| Compound | Symmetry | experiment | Method | Remark | Result |
|---|---|---|---|---|---|
| tetragonal HfRu$_2$P$_2$ | I4/mmm, tetragonal | - | HSE06 | without LO-TO splitting | ω$_{max}$(Γ) 558 1/cm |
| Ba2HgO2Cl2 | C2/m | - | PBEsol | - | static dielectric constant ε$_0$ 11.3 |
| tetragonal TaNi$_2$Si$_2$ | I4/mmm, tetragonal | - | N12 | - | mean density of states in a window of roughly ±0.2 eV centred on E$_F$ 0.439 states/eV per atom |
| HfSiO4 | I41/amd | thermal conductivity = 13.3 W/(m K) (polycrystal, 97.6% dense, 303 K, laser flash and hot disk), thermal conductivity = 11 W/(m K) (polycrystal, 295 K) | PBEsol | - | lowest zone-center optical phonon frequency (negative if imaginary) 135.5 1/cm; average lattice thermal conductivity at room temperature 19.47 W m-1 K-1; κ$_L$ (⊥ c, 300 K) 18.67 W m-1 K-1; phonon thermal conductivity along the c-axis at room temperature 21.06 W m-1 K-1; mean phonon thermal conductivity κ$_{ph}$ at room temperature, excluding phonon-isotope scattering 19.59 W m-1 K-1 |
| triclinic CaHfSe$_3$ | P$\bar{1}$, triclinic | - | r²SCAN | doubtful | average electron effective mass 0.41 m_0 |
| orthorhombic Cu$_5$Ga | Cmmm, orthorhombic | - | LDA | - | mean density of states in a window of roughly ±0.2 eV centred on E$_F$ 0.311 states/eV per atom |
| Ag2BiSbSe4 | P2/m | - | rev-vdW-DF2 | - | bulk modulus K 59 GPa |
| monoclinic LuCo | P2$_1$/m, monoclinic | - | PBEsol+DMFT | - | largest paramagnetic-state d-shell local moment at long times 0.230 Bohr magnetons; largest instantaneous d-electron local moment 1.442 Bohr magnetons; m*/m$_{band}$ 1.408 |
| MgGa3O | Pm-3m | - | TM | - | mean density of states in a window of roughly ±0.2 eV centred on E$_F$ 0.448 states/eV per atom |
| monoclinic LuAgS$_2$ | C2, monoclinic | - | r²SCAN | - | average electron effective mass 0.49 m_0 |
| trigonal HfZr$_2$S$_3$Se$_3$ | P3m1, trigonal | - | rev-vdW-DF2 | - | computed minimum vertical band gap 1.207 eV |
| Zr2Ir3Al2 | R-3m | - | PET-OMat-S (machine-learned potential) | - | volume per atom 17.7 Å³ per atom |